First-principles data

Q: What does PET-MAD-S 1.6 (machine-learned potential) give for VW3Ta2C6 [No. 8] ((010)-plane biaxial strain: -1%)?
A: The mean atomic volume is 10.5 Å^3/atom.

Task: estimate the r²SCAN result for PtNa2C2 [No. 164].
Answer: mean atomic volume 18.1 Å^3/atom

Q: What does DFT-LDA give for GeCO4 [No. 125]?
A: The mean atomic volume is 7.3 Å^3/atom.

Q: What does PET-MAD-S 1.6 (machine-learned potential) give for silica [No. 46] (uniaxial strain ε = +1.5% along [100])?
A: The mean atomic volume is 17.8 Å^3/atom.
Experiment gives unstrained SiO2 (P3221) a volume of 13.03 Å³/atom (diffraction).